| formula | symmetry | system | theory | volume [Å³/atom] | experimental value |
|---|---|---|---|---|---|
| CuAu-ordered Ga$_{2}$AsSb | - | - | PET-OMAD-S (machine-learned potential) | 25.5 | - |
| coloradoite (HgTe) | - | at 4 GPa | PBE+D3(BJ) | 32.9 | HgTe (F-43m) at ambient pressure: volume = 33.85 Å³/atom (diffraction) |
| B1 Ni1 | Cmcm, #63 | -2.4% biaxial strain in the (100) plane | CHGNet 0.3.0 (machine-learned potential) | 8.0 | unstrained B1 Ni1 (Cmcm): volume = 8.02 Å³/atom (diffraction) |
| rock-salt PbSe | Fm$\bar{3}$m, #225 | - | r²SCAN | 29.3 | volume = 28.71 Å³/atom (diffraction) |
| Si5 Sn1 | R32, #155 | - | GGA-PBEsol | 17.3 | - |
| B2 N1 P1 | P3m1, #156 | - | GGA-PBEsol | 8.7 | - |
| alpha-GeTe | R3m, #160 | at 0.5 GPa | r²SCAN | 27.5 | GeTe (Fm-3m) at ambient pressure: volume = 27.16 Å³/atom (diffraction) |
| AlCu | R-3m | - | LDA | 12.8 | AlCu (C2/m): volume = 14.03 Å³/atom (diffraction) |
| F1 Li1 | - | - | PET-MAD-S 1.6+D3(BJ) (machine-learned potential) | 7.8 | volume = 8.17 Å³/atom (diffraction) |
| C2 Ge1 Si1 | R3m, #160 | +1% biaxial strain in the (0001) plane | optB88-vdW | 12.2 | - |
| Al2 Ga1 N3 | I4/mmm, #139 | -0.75% biaxial strain in the (100) plane | CHGNet 0.3.0 (machine-learned potential) | 8.9 | - |
| Si7Ge | P-43m | - | PET-OMAD-S (machine-learned potential) | 20.3 | - |
| Cu | - | - | LDA | 10.9 | volume = 11.81 Å³/atom (diffraction) |
| graphite (C) | P6$_{3}$/mmc, #194 | +1.5% biaxial strain in the (0001) plane | rev-vdW-DF2 | 9.0 | unstrained C (P63/mmc): volume = 8.82 Å³/atom (diffraction) |
| LaCu2 | P6/mmm | at 5 GPa | r²SCAN | 19.3 | LaCu2 (P6/mmm) at ambient pressure: volume = 20.76 Å³/atom (diffraction) |
| NbTi3N4 | P4/mmm | - | GGA-PBEsol | 9.6 | - |
| BeZnS2 | P3m1 | - | r²SCAN+rVV10 | 16.8 | - |
| beta-cristobalite SiO$_{2}$ | I$\bar{4}$2d, #122 | -1.5% biaxial strain in the (110) plane | optB88-vdW | 14.0 | unstrained SiO2 (P3121): volume = 12.58 Å³/atom (diffraction) |
| Au1 Na2 | I4/mcm, #140 | - | PBEsol+D3(BJ) | 22.7 | volume = 25.31 Å³/atom (diffraction) |
| hcp Cd | P63/mmc | at 2 GPa | GGA-PBEsol | 20.5 | Cd (P63/mmc) at ambient pressure: volume = 21.59 Å³/atom (diffraction) |
| CaCu5-type YCu5 | P6/mmm | - | GGA-PBEsol | 14.3 | volume = 14.76 Å³/atom (diffraction) |
| Hf3ZrN4 | P-6m2 | - | PET-OMAD-S (machine-learned potential) | 11.4 | - |
| CrB-type CaSi | Cmcm | at 8 GPa | GGA-PBEsol | 20.6 | CaSi (Cmcm) at ambient pressure: volume = 24.22 Å³/atom (diffraction) |
| O1 Zn1 | - | -0.75% biaxial strain in the (0001) plane | LDA | 11.1 | unstrained O1 Zn1 (P63mc): volume = 11.90 Å³/atom (293 K, diffraction) |